Calculated properties

formula & space group & case & measured & method & remark & result \\
\hline
orthorhombic ZrNbN₂ & Pmmn & - & - & DFT-PBEsol & - & formation energy -1.59 eV/atom \\
orthorhombic TaNb₃V₄Al₄ & Pmm2 & biaxially strained by +1% in the (001) plane, cell otherwise fixed & - & PET-MAD-S 1.6 (machine-learned potential) & - & lowest optical phonon frequency at Γ (imaginary shown as negative) 79.75 cm-1 \\
RbIn2BiI6 & R3 & - & - & PET-MAD-S 1.6 (machine-learned potential) & - & cell volume per atom 48.1 A^3/atom \\
monoclinic YTeF & C2/m & - & - & hybrid DFT (HSE06) & - & highest Γ-point phonon frequency of the simulation cell 406.2 cm-1 \\
Ti2Os3P2 & R3m & - & - & DFT-PBEsol & - & polycrystalline shear modulus in the Voigt-Reuss-Hill approximation 70.25 GPa; modulus of elasticity (Hill average) 192.4 GPa; C11 362.6 GPa; C12 198.6 GPa; C13 199.1 GPa; C33 297.6 GPa \\
rhombohedral AlGaAsSb & R3m & - & - & r2SCAN+rVV10 & - & cell volume per atom 25.9 A^3/atom \\
rhombohedral CdLuAsS & R3m & - & - & PET-MAD-S 1.6 (machine-learned potential) & without LO-TO splitting & highest Γ-point phonon frequency 290 cm-1 \\
rhombohedral YCd₂SbO₆ & R3 & - & - & DFT-PBEsol & - & low-frequency dielectric constant 16.5 \\
trigonal MgCd₂S₃ & P3m1 & - & - & hybrid DFT (HSE06) & - & computed E_g^dir 2.556 eV \\
orthorhombic Sn₂PbSiO₈ & Imm2 & at the lattice parameters of Sn₂GeSiO₈ & - & PBE0 & - & computed E_g^dir 4.047 eV \\
cubic YPdAs & F-43m & - & - & TM & - & formation energy -1.05 eV/atom \\
antiperovskite Co₄N & - & +2% [111] uniaxial strain & Co4N (Pm-3m): ordered moment 1.48 μB (film, for Co, 300 K, XMCD) & DFT-PBEsol & - & mean density of states in a window of roughly ±0.2 eV centred on E_F 1.323 states/eV per atom; spin polarisation of the electronic states near the Fermi level -78.82 %; maximum local spin moment 1.931 Bohr magnetons; elastic strain energy 2.878 meV per atom; σ_uniaxial (tensile > 0) 4.629 GPa \\